CsCl [Fm-3m], on the lattice of RbCl by HSE06@PBE => calculated min. direct gap 6.222 eV; vs observed: unstrained CsCl (Pm-3m): band gap 8.3 eV
ordered Mg0.5Zn0.5O [Pm], +1.5% shear strain between [001] and [010] by HSE06@PBE => calculated min. direct gap 3.436 eV; vs observed: Mg0.5Zn0.5O (alloy, P63mc): band gap 4.5 eV (film)
Sn2OF2 [C2/m], +0.8% biaxial strain in the (100) plane by rev-vdW-DF2 (remark: doubtful: the cell may not be fully relaxed) => calculated min. direct gap 2.588 eV
Ge2BiSbS5 [Cm] by HSE03 => calculated min. direct gap 0.420 eV
ordered Cd0.25Zn0.75O [Cm], +1.2% biaxial strain in the (001) plane by PBE0@PBE => calculated min. direct gap 2.667 eV; vs observed: Cd0.25Zn0.75O (alloy, P63mc): band gap 2.46 eV (film, near-band-edge luminescence)
ordered Hf0.5Ti0.5O2 [P2_1], -2.25% biaxial strain in the (001) plane by r²SCAN+rVV10 => calculated min. direct gap 3.091 eV
ordered Ge0.5Si0.5O2 [Cmmm], at 6 GPa by GW (G0W0 from PBE) => calculated min. direct gap 5.549 eV
LiNbO3-type TaLiO3, -1.5% biaxial strain in the (0001) plane by HSE06@PBE => calculated min. direct gap 5.716 eV; vs observed: unstrained TaLiO3 (R3c): smallest direct gap 4.9 eV (298 K)